How well do first-principles methods describe C3H8ON2 (Fdd2)?

Volume: calculated: r2SCAN+rVV10 8.42 Å³/atom | expt.: 9.10 Å³/atom (180 K, diffraction)